First-principles data

GGA-PBEsol run on HfSiSe (No. 129) finished: C44 = 98.91 GPa, Poisson's ratio νH in the Hill approximation = 0.220, polycrystalline longitudinal sound velocity = 5.133 km s⁻¹, isotropic aggregate VS = 3.075 km s⁻¹, Debye characteristic temperature from elastic data = 389.5 K
GGA-PBEsol run on PdLi (No. 187) finished: calculated density = 6.971 g/cm3, ⟨dNN⟩ = 2.610 Å, unit-cell parameter a = 2.741 Å, unit-cell parameter c = 4.150 Å, avg. NN distance at the Pd site (12 neighbors) = 2.675 Å [expt.: a = 2.767, c = 4.149 Å (diffraction)]
GGA-PBE run on zinc-blende BeSe, -1.2% uniaxial strain along [110] finished: volume per atom = 17.2 Å^3/atom
GGA-PBEsol run on rhombohedral TiBaO3, at 7.5 GPa finished: lowest optical-branch frequency at the BZ center (negative for an imaginary mode) = 108.1 cm^-1